Computed values

According to B1WC, Mg$_{2}$LaNbO$_{6}$ (magnesium lanthanum niobium oxide) [R3] has a calculated direct band gap of 5.146 eV.
According to MACE-MPA-0 (machine-learned potential), Ta$_{4}$NbVN$_{6}$ (tantalum niobium vanadium nitride) [P-6] has a Voigt–Reuss–Hill shear modulus of 85.17 GPa, an E$_{Hill}$ of 228.8 GPa, a single-crystal elastic constant C11 of 371.0 GPa, a single-crystal elastic constant C12 of 231.6 GPa, a single-crystal elastic constant C13 of 145.5 GPa and a single-crystal elastic constant C33 of 408.8 GPa.
At the PET-OMAD-S (machine-learned potential) level, Mg2AuAg [P4/mmm] (remark: without LO-TO splitting) shows a highest-frequency Γ mode without LO–TO splitting of 262 cm⁻¹.
At the PBEsol level, AgGa2Ge5 [Fmmm] (remark: doubtful) shows a b of 8.188 angstrom.
At the HSE06 level, the Ti-Ir-Pt-Ni compound TiIrPtNi [Pmmm] shows a calculated energy gap of 0.0 eV.
At the WC level, Be$_{2}$Zn$_{2}$STe$_{3}$ [Pm] shows a hole conductivity effective mass (directional harmonic mean) of 0.271 m_0.
At the LDA (VWN) level, Cs2ZrI6 [Fm-3m] shows a calculated energy gap of 1.7 eV.
At the r2SCAN level, Nb$_{6}$C$_{2}$ON$_{3}$ [Cm] (+2.4% biaxial strain in the (001) plane) (remark: without LO-TO splitting) shows a highest-frequency Γ mode without LO–TO splitting of 684 cm⁻¹.
According to PBEsol, Mg$_{3}$BeSe$_{2}$Te$_{2}$ [R3m] has a volume per atom of 27 Å³ per atom.
According to r2SCAN, Pb3SnO [Pm-3m] has a density of states within about 0.2 eV of the Fermi energy of 0.222 states/eV per atom.
According to HSE06, ZrTi2Pd3Zn6 [Imm2] has a density of states within about 0.4 eV of the Fermi energy of 0.374 states/eV per atom.
At the optB88-vdW level, ZrTe (zirconium telluride) [P4/nmm] shows a volume per atom of 26 Å³ per atom. In the lab, ZrTe (P-6m2) shows a volume of 23.63 Å³/atom (diffraction).
According to r2SCAN, MgNaAgSnS$_{4}$ [I-4] has a cell parameter a of 5.977 angstrom, a cell length c of 11.16 angstrom, a density of 3.351 g/cm3, a mean nearest-neighbor separation of 2.474 angstrom, a d$_{min}$(S–first shell) of 2.411 angstrom and a distance from sulfur to the furthest atom in its first coordination sphere of 2.684 angstrom.
According to PBEsol, RbCdGaBr$_{6}$ (rubidium cadmium gallium bromide) [P312] has a B$_{0}$ of 15 GPa.
At the PBEsol+DMFT level, La$_{2}$PdZnAs$_{2}$O$_{2}$ [P-4m2] (+2.4% biaxial strain in the (110) plane, other dimensions held) shows a largest long-lived d-shell local moment in the paramagnetic state of 0.061 μB, a maximum equal-time d-shell moment of 0.770 μB and a ratio of the quasiparticle effective mass to the band mass of 1.026.
According to LDA, Cu$_{2}$TeI$_{3}$Br$_{3}$ [P1] (remark: doubtful: this method may have relaxed the cell to another structure than the given one) has a heat of formation of -0.5 eV atom⁻¹.